DFT results

formula & space group & system & experiment & method & remark & average volume per atom [Å3/atom] \\
\hline
Sn$_{2}$GePb$_{5}$ & P3m1, trigonal & - & - & SevenNet-l3i5 (machine-learned potential) & doubtful: it relaxed to a cell whose proportions differ from the given one's by over 8% & 39.9 \\
Cu$_{4}$O$_{3}$ & I4$_{1}$/amd, tetragonal & -1.5% (001) biaxial strain & unstrained Cu4O3 (I41/amd): volume 12.09 Å³/atom (diffraction) & PET-OMat-S (machine-learned potential) & - & 12.0 \\